Calculated properties

B1WC predicts that Ba3Ag2Cd2As4 [P-3m1] has a volume per atom of 26.7 Å3/atom.
r²SCAN+SOC gives Mg3CuS3Se [Cm] a volume per atom of 22.2 Å3/atom.
GGA-PBEsol predicts that W2AlC [P63/mmc] has a volume per atom of 13.1 Å3/atom.
PET-OMAD-S (machine-learned potential) predicts that LiTiRhSn [F-43m] has a volume per atom of 15.1 Å3/atom.
CHGNet 0.3.0 (machine-learned potential) gives HfSi5C6 [R3] ((0001)-plane biaxial strain: -1.5%) a volume per atom of 10.9 Å3/atom.
DFT-LDA gives LuZrF6 [Fm-3m] a volume per atom of 18.1 Å3/atom.
SevenNet-0 (machine-learned potential) gives In2Al2PAs3 [R3m] a volume per atom of 25.6 Å3/atom.
GGA-PBEsol predicts that Hf2ZrWN4 [Pmm2] has a volume per atom of 11.0 Å3/atom.
WC gives Y6SnGeC2 [Fm-3m] a volume per atom of 22.1 Å3/atom.
r²SCAN+SOC predicts that In [I4/mmm] ((100)-plane biaxial strain: -1.5%) has a volume per atom of 25.8 Å3/atom. Experimentally, unstrained In (I4/mmm) has a volume of 26.14 Å³/atom (diffraction).
GGA-PBEsol gives Sr2AgP [R-3m] a volume per atom of 31.7 Å3/atom.
GGA-PBEsol predicts that TiVNb6 [P4/mmm] has a volume per atom of 16.8 Å3/atom.
HSE06 hybrid DFT predicts that ZnHgPb2O6 [R3] has a volume per atom of 13.1 Å3/atom.
r2SCAN meta-GGA gives Pb3Zn2S4Te [R3m] a volume per atom of 29.8 Å3/atom.
SevenNet-0 (machine-learned potential) gives Nb2Ti2CN3 [P2/m] a volume per atom of 10.4 Å3/atom.
r²SCAN+D3(BJ) predicts that Sc3VO4Cl4 [Fmm2] has a volume per atom of 17.9 Å3/atom.
GGA-PBEsol gives BePbCd2S4 [I-42m] a volume per atom of 23.0 Å3/atom.
PET-OMat-S (machine-learned potential) predicts that HfNb3Sn2 [Amm2] has a volume per atom of 20.0 Å3/atom.
BEEF-vdW predicts that In2GaAlN4 [P3m1] has a volume per atom of 13.7 Å3/atom.
r2SCAN meta-GGA gives Y4N2BrCl5 [Cm] a volume per atom of 23.4 Å3/atom.
DFT-LDA predicts that TaSi5C6 [P3m1] has a volume per atom of 10.8 Å3/atom.
SCAN+rVV10 predicts that In2SbAs [P4/mmm] has a volume per atom of 25.3 Å3/atom.
rVV10 gives ZrMo2S8 [C2/m] a volume per atom of 23.4 Å3/atom.
r2SCAN meta-GGA predicts that VP2 [C2/m] has a volume per atom of 13.6 Å3/atom.
GGA-PBEsol gives YLuH4 [P4/nmm] (periodic 2/2 multilayer) a volume per atom of 10.8 Å3/atom.
vdW-DF2 gives Nb3IrRu2 [P4/mmm] a volume per atom of 17.2 Å3/atom.
PET-OMat-S+D3(BJ) (machine-learned potential) gives ZnP2 [Pna21] a volume per atom of 19.4 Å3/atom. Experimentally, ZnP2 (P43212) has a volume of 19.82 Å³/atom (diffraction).
r²SCAN+rVV10 predicts that NaBa4CuC2O10 [I-42m] (at 12 GPa) has a volume per atom of 12.8 Å3/atom.
HSEsol predicts that KLiCu2Br4 [I222] has a volume per atom of 27.0 Å3/atom.
MACE-MPA-0 (machine-learned potential) predicts that body-centered cubic Na has a volume per atom of 36.6 Å3/atom. Experimentally, it has a volume of 37.71 Å³/atom (5 K, diffraction).
GGA-PBEsol gives Zr2InN [P63/mmc] (uniaxial strain ∥ [0001]: +1.5%) a volume per atom of 17.2 Å3/atom.
mBEEF gives YRh3Ga2 [P6/mmm] a volume per atom of 16.7 Å3/atom.